In the lab, Fe (Im-3m) shows a volume of 11.77 Å³/atom (300 K, diffraction).
Task: estimate the EAM (force field) result for hcp elemental iron.
Answer: cell volume per atom 12 Å3/atom

Q: What does PBEsol give for Cs₂Ni₃P₂I₂ [Fmm2]?
A: The cell volume per atom is 28 Å3/atom.

Task: estimate the PBE result for HfTiNi2Si4 [Pm] (-1% uniaxial strain along [100]).
Answer: cell volume per atom 14 Å3/atom

Task: estimate the rigid-ion Morse (force field) result for BaAl₂TiO₆ [P4/mmm].
Answer: cell volume per atom 11 Å3/atom

Q: What does MACE-MPA-0 (machine-learned potential) give for ZrTi3O8 [C222] (+0.5% uniaxial strain along [010])?
A: The cell volume per atom is 13 Å3/atom.

Q: What does SevenNet-0 (machine-learned potential) give for Pb₃HgTe₄ [R3m]?
A: The cell volume per atom is 44 Å3/atom.

Task: estimate the PBEsol result for InAuO [P-42m].
Answer: cell volume per atom 20 Å3/atom

Q: What does rev-vdW-DF2 give for ordered WSe₀.₅Te₁.₅ [C2/m]?
A: The cell volume per atom is 24 Å3/atom.

Q: What does PET-OMAD-S+D3(BJ) (machine-learned potential) give for monoclinic indium(II) selenide?
A: The cell volume per atom is 24 Å3/atom.

Q: What does LDA give for Zn4S3Te [Cm]?
A: The cell volume per atom is 21 Å3/atom.

Q: What does SevenNet-0 (machine-learned potential) give for SrPbTi₂O₆ [I4̄2m] (+1.5% (110) biaxial strain)?
A: The cell volume per atom is 13 Å3/atom.

Task: estimate the GFN1-xTB (tight binding) result for WMo₃S₆Se₂ [Cm] (+1.5% (100) biaxial strain) (remark: doubtful: it relaxed to a cell whose proportions differ from the given one's by over 8%).
Answer: cell volume per atom 19 Å3/atom

Task: estimate the PET-OMat-S (machine-learned potential) result for LaEuP₂O₈ [I4̄m2] (-1% (110) biaxial strain).
Answer: cell volume per atom 14 Å3/atom

In experiments on PbSnO3 (Fd-3m) at ambient pressure, the volume is 15.39 Å³/atom (diffraction).
Q: What does revTPSS give for cubic perovskite lead metastannate (under 5 GPa pressure)?
A: The cell volume per atom is 13 Å3/atom.

Q: What does CHGNet 0.3.0 (machine-learned potential) give for HfMoZrNbO₈ [P2]?
A: The cell volume per atom is 14 Å3/atom.

Q: What does LDA give for LaB₂ [I4/mmm]?
A: The cell volume per atom is 18 Å3/atom.

Task: estimate the MACE-MPA-0 (machine-learned potential) result for TaWC2 [C2/m] (-1.5% biaxial strain in the (001) plane).
Answer: cell volume per atom 11 Å3/atom

Task: estimate the MACE-MPA-0 (machine-learned potential) result for In₂GaAlP₄ [Pmm2].
Answer: cell volume per atom 24 Å3/atom

Q: What does PET-OMat-S (machine-learned potential) give for InNbO₂Te₂ [P2₁] (under uniaxial strain of -2% in the [001] direction)?
A: The cell volume per atom is 23 Å3/atom.

Task: estimate the GFN1-xTB (tight binding) result for ordered Ge₀.₂Si₀.₈C [I4̄] (under uniaxial strain of -2% in the [110] direction).
Answer: cell volume per atom 11 Å3/atom

Measurements on SrSnO3 (Pnma) find a volume of 13.13 Å³/atom (diffraction).
Task: estimate the PET-OMat-S (machine-learned potential) result for tetragonal strontium tin oxide.
Answer: cell volume per atom 14 Å3/atom

Q: What does LDA give for Ge4SSe3 [Pm] (-0.5% uniaxial strain along [001])?
A: The cell volume per atom is 21 Å3/atom.

Task: estimate the PBE result for Cu₂MnTiS₄ [I4̄2m] (remark: not the ground state).
Answer: cell volume per atom 20 Å3/atom

When InP (F-43m) is measured, the volume is 25.03 Å³/atom (diffraction).
Q: What does PBE+D4 give for wurtzite indium monophosphide?
A: The cell volume per atom is 26 Å3/atom.

Task: estimate the rVV10 result for GeScSb₃S₇ [P3m1] (under uniaxial strain of -2% in the [0001] direction).
Answer: cell volume per atom 23 Å3/atom

Q: What does PBE give for Mg₃Cd₃Zn₂O₈ [Pmm2]?
A: The cell volume per atom is 11 Å3/atom.

Q: What does PET-OMat-S (machine-learned potential) give for Ba₂MnNiO₆ [P4/mmm] (under uniaxial strain of -0.5% in the [110] direction)?
A: The cell volume per atom is 13 Å3/atom.

Q: What does PET-MAD-S 1.6 (machine-learned potential) give for Ga₂AlNSb₂ [I4̄m2]?
A: The cell volume per atom is 22 Å3/atom.

Q: What does PBE give for Cr4HfVC4 [C2/m]?
A: The cell volume per atom is 10 Å3/atom.

In the lab, Ba (Im-3m) shows a volume of 62.50 Å³/atom (5 K, diffraction).
Task: estimate the r2SCAN result for body-centered cubic elemental barium.
Answer: cell volume per atom 65 Å3/atom

Experiment gives unstrained LiCoO2 (R-3m) a volume of 8.06 Å³/atom (diffraction).
Task: estimate the LDA result for layered lithium cobalt dioxide (under uniaxial strain of +1.5% in the [0001] direction).
Answer: cell volume per atom 8 Å3/atom

Q: What does PBE give for La₂TaPO₈ [Cm]?
A: The cell volume per atom is 13 Å3/atom.